First-principles data

When CoNiP2Si2 in R3m is calculated with MACE-MPA-0 (machine-learned potential), the bulk elastic modulus is 161 GPa.

We ran vdW-DF-cx on NaCl-type yttrium monoselenide (pressure: 2 GPa) and found that its near-Fermi-level density of states (DOS, window half-width ≈ 0.2 eV) is 0.478 states/eV per atom and its ⟨v_F⟩ is 8.805 10⁵ m/s.

When B6N5P in P31m is calculated with r²SCAN, the harmonic mean of the directional hole effective masses is 0.629 m0.

We ran PBE+D3(BJ) on SbSeI in Pnma (+1.2% biaxial strain in the (100) plane) and found that its cell length a is 8.548 Å, its unit-cell edge length b is 4.156 Å, its lattice constant c is 10.53 Å, its theoretical density is 5.818 g cm⁻³, its average distance from each atom to its closest neighbor is 2.821 Å and its distance from antimony to the closest atom in its first coordination shell is 2.651 Å. Experimentally, SbSeI (Pnma) has a = 8.708, b = 4.131, c = 10.422 Å (on the paper's own axes). Experimentally, unstrained SbSeI (Pnma) has a density of 5.8 g/cm³ (single crystal).

We ran PBE+rVV10L on lutetium niobate in P-4m2 and found that its volume is 11.4 Å³/atom.

We ran GGA-PBE on body-centered tetragonal zinc oxide (remark: without LO-TO splitting) and found that its ω_max(Γ) is 550 cm-1. Experiment gives ZnO (P63mc) a highest zone-centre phonon of 552 cm⁻¹ (the silent B1 mode, at 10 K, by inelastic neutron scattering, on a single crystal).

We ran PET-MAD-S 1.6 (machine-learned potential) on InHgS in P4/mmm and found that its volume is 27.7 Å³/atom.

When Ba2Fe4S3Se3 in Amm2 (applied [010]–[001] shear of +4.5%) is calculated with r²SCAN (remark: doubtful), the near-Fermi-level density of states (DOS, window half-width ≈ 0.4 eV) is 0.536 states/eV per atom.